First-principles data

When SnSiO4 (space group Cmmm) (ε_biax = +1.5% in the (001) plane) is calculated with rigid-ion Morse (force field), the average volume per atom is 10.3 Å³/atom. When Ru4SiPd (space group P-6m2) is calculated with SevenNet-l3i5 (machine-learned potential), the average volume per atom is 14.0 Å³/atom. We ran rev-vdW-DF2 on copper tin aluminum sulfide (CuSnAl2S5) (space group P3m1) (at 2 gigapascals) and found that its average volume per atom is 17.8 Å³/atom. When Ga4PBi2Sb (space group I-42m) (at 1 gigapascals) is calculated with PBE+D3, the average volume per atom is 27.8 Å³/atom. When lithium zinc tin sulfide (Li2ZnSnS4) (space group I-42m) (uniaxial strain ∥ [100]: +0.75%) is calculated with PET-OMAD-S (machine-learned potential), the average volume per atom is 20.8 Å³/atom. We ran DFT (PBEsol) on rutile-type ruthenia and found that its average volume per atom is 10.3 Å³/atom. Measurements on it find a volume of 10.46 Å³/atom (diffraction). We ran Stillinger-Weber (force field) on HgCd3STe3 (space group P3m1) and found that its average volume per atom is 31.4 Å³/atom. When SiGe (space group Cm) (ε_biax = -0.8% in the (001) plane) is calculated with DFT (PBE), the average volume per atom is 21.8 Å³/atom. We ran DFT (PBEsol) on Ni4GeSn (space group P-6m2) and found that its average volume per atom is 12.5 Å³/atom. When NiWO4 (space group P2/c) (-1.2% uniaxial strain along [001]) is calculated with PET-OMat-S (machine-learned potential), the average volume per atom is 11.2 Å³/atom. As measured, unstrained NiWO4 (P2/c) has a volume of 10.65 Å³/atom (diffraction). When intermetallic Mn2CoFe (space group P4/mmm) is calculated with DFT (PBEsol), the average volume per atom is 10.9 Å³/atom. When magnesium lead oxide (MgPbO3) (space group R3c) is calculated with MACE-MPA-0 (machine-learned potential), the average volume per atom is 12.5 Å³/atom. When cadmium orthosilicate (Cd2SiO4) (space group I4/mmm) is calculated with SevenNet-l3i5 (machine-learned potential), the average volume per atom is 10.8 Å³/atom. We ran DFT (PBE) on molybdenum (Mo) (space group Im-3m) (at 9 gigapascals) and found that its average volume per atom is 15.3 Å³/atom. Experiment gives Mo (Im-3m) at ambient pressure a volume of 15.59 Å³/atom (diffraction). When intermetallic TiWCu2 (space group P4mm) is calculated with DFT (r2SCAN), the average volume per atom is 13.9 Å³/atom. When Cs2PdI6 (space group I4/mmm) (+0.5% biaxial strain in the (001) plane) is calculated with MACE-MPA-0 (machine-learned potential), the average volume per atom is 45.5 Å³/atom. When scandium ruthenium germanide (ScRuGe) (space group P-62m) (ε_biax = -3.6% in the (0001) plane) is calculated with DFT (PBE), the average volume per atom is 16.0 Å³/atom. We ran DFT (PBEsol) on SrPbSn2O6 (space group P4/mmm) and found that its average volume per atom is 13.4 Å³/atom. We ran DFT (PBE) on scandium aluminum gallium oxide (Sc2AlGaO6) (space group R3) and found that its average volume per atom is 10.6 Å³/atom. When body-centered cubic platinum is calculated with EAM (force field), the average volume per atom is 15.1 Å³/atom. When Pt (Fm-3m) is measured, the volume is 15.09 Å³/atom (diffraction). When WMoO6 (space group P4/nmm) (+0.5% biaxial strain in the (110) plane) is calculated with DFT (PBE), the average volume per atom is 14.5 Å³/atom. When vanadium platinum silicide (VPtSi) (space group F-43m) is calculated with MACE-MPA-0 (machine-learned potential), the average volume per atom is 16.1 Å³/atom. We ran PBE+D3(BJ) on In2NP (space group P-6m2) and found that its average volume per atom is 24.3 Å³/atom. We ran revTPSS on copper (Cu) (space group Fm-3m) and found that its average volume per atom is 11.3 Å³/atom. In experiments on it, the volume is 11.81 Å³/atom (diffraction).